DFT results

crystal & space group & case & functional & remark & theoretical smallest direct gap [eV] & expt. \\
\hline
AlN & F-43m & (110) surface, 4.6 Å film & HSE06 & - & 3.350 & AlN (F-43m): smallest direct gap 5.93 eV (film, spectroscopic ellipsometry) \\
low quartz (silicon(IV) oxide) & - & - & PW91 & - & 6.111 & SiO2 (P42/mnm): optical gap 8.75 eV (single crystal, 290 K, optical absorption threshold) \\
TiO2 (titanium(IV) oxide) & Pnma, No. 62 & - & PBEsol & - & 3.328 & TiO2 (anatase, I41/amd): smallest direct gap 3.5 eV \\
IrSi (iridium monosilicide) & P2_13, No. 198 & (001) surface plane, t_film = 4.7 Å & r2SCAN & doubtful: the gap is so narrow that the bands may be crossed or inverted & 0.334 & - \\
BaGa2As2 & P2_1/c, No. 14 & - & PBE0@PBE & - & 2.487 & - \\
polar orthorhombic hafnium(IV) oxide (100) & Pca2_1, No. 29 & t_film = 10.5 Å & PW91 & doubtful: the cells may differ in a second way, such as a distortion that only some of them made, so their differences needn't come from the stated change & 4.067 & bulk HfO2 (monoclinic, P21/c): smallest direct gap 5.61 eV (powder, 300 K, diffuse reflectance) \\
LiAlH4 (lithium alanate) & P-43m, No. 215 & (110) surface plane, t_film = 8.5 Å & AM05 & - & 4.068 & - \\
Sr3P4 (010) & Fdd2, No. 43 & t_film = 12.9 Å & HSE06@PBE & - & 1.581 & - \\
ordered W0.5Mo0.5Te2 & Pmmn, No. 59 & 2D sheet, 2L & rev-vdW-DF2 & - & 1.017 & - \\
demicheleite-(I) (bismuth thioiodide) & - & - & HSE06@PBE & - & 2.625 & smallest direct gap 1.63 eV (room-temperature photoluminescence peak) \\
2H-molybdenum(IV) telluride & - & 2D sheet, 3L & PBE0@PBE & - & 2.227 & MoTe2 (P63/mmc): smallest direct gap 1.06 eV (roughly, as the A exciton's energy, at an unstated temperature, by spectroscopic ellipsometry, on exfoliated multilayer flakes) \\
Al2NP (11-20) & R3m, No. 160 & t_film = 6.9 Å & HSE06+D3(BJ) & - & 2.228 & - \\
ordered GaSe0.5S0.5 (100) & Pmn2_1, No. 31 & t_film = 7.5 Å & HSE06@PBE & - & 2.142 & - \\
TiSiC2 & P3m1 & (11-20) surface, 8.1 Å film & PBEsol & - & 1.059 & - \\
antifluorite disodium selenide (110) & - & t_film = 19.4 Å & rSCAN & - & 2.471 & - \\
PbC2O4 (lead(II) oxalate) & P-1, No. 2 & 2D sheet, 1L & PBE & - & 3.002 & - \\
ordered K0.8Na0.2Cl (100) & C2/m, No. 12 & t_film = 6.4 Å & PBE+D3(BJ) & - & 3.017 & - \\
CaCdF4 & R-3m, No. 166 & - & PBE & - & 4.790 & - \\
InAs (indium monoarsenide) & - & thin film exposing the (110) face, slab thickness of about 11 Å & HSE06@PBE & - & 1.039 & - \\
α-GeSe & Pnma & sheet, 1 layer & PBE0@PBE & - & 2.217 & GeSe (Pnma): smallest direct gap 1.52 eV (nanostructure, 4 layers, diffuse reflectance) \\
Pb5S4Se & I4/mmm & - & vdW-DF-C09 & - & 0.164 & - \\
sinoite (disilicon dinitride oxide) & - & (010) surface plane, t_film = 5.5 Å & HSE06 & - & 4.204 & - \\
ZrMo2O8 (zirconium(IV) molybdate) & P-3m1, No. 164 & 2D sheet, 1L & vdW-DF-cx & - & 3.339 & - \\
BN (boron nitride) & P-6m2, No. 187 & - & vdW-DF-cx & - & 4.371 & BN (hexagonal layered, P63/mmc): smallest direct gap 6.36 eV (film, 300 K, photocurrent excitation spectroscopy) \\
SrPbCl4 (11-20) & R-3m, No. 166 & t_film = 5.0 Å & PBE0@PBE & - & 6.071 & - \\
ScGe2SbS5 & P3m1 & sheet, 1 layer & HSE06 & - & 1.162 & - \\
Al3PAs2 & P3m1, No. 156 & - & vdW-DF-cx & - & 2.284 & - \\
GeBi2Te4 & R3m, No. 160 & 2D sheet, 1L & HSE06 & doubtful: the step to a band edge, which was taken from another method's bands, may not hold here & 0.893 & bulk GeBi2Te4 (R-3m): band gap 0.18 eV \\
WSSe & Cm, No. 8 & - & rev-vdW-DF2 & - & 1.625 & WSSe (alloy, P63/mmc): optical gap 1.77 eV (1 layer, micro-photoluminescence peak) \\
ordered Hg0.25Zn0.75S & P3m1, No. 156 & - & HSE06@PBE & - & 1.923 & - \\
tetradymite-type Sb2SeTe2 & - & 2D sheet, 2L & r2SCAN+D3(BJ) & - & 0.544 & bulk Sb2SeTe2 (R-3m): band gap 0.34 eV (296 K, optical transmission) \\
wurtzite cadmium(II) telluride (10-10) & P6_3mc, No. 186 & t_film = 12.1 Å & HSE06@PBE & - & 1.829 & CdTe (P63mc): band gap 1.47 eV (film, UV-Vis absorption) \\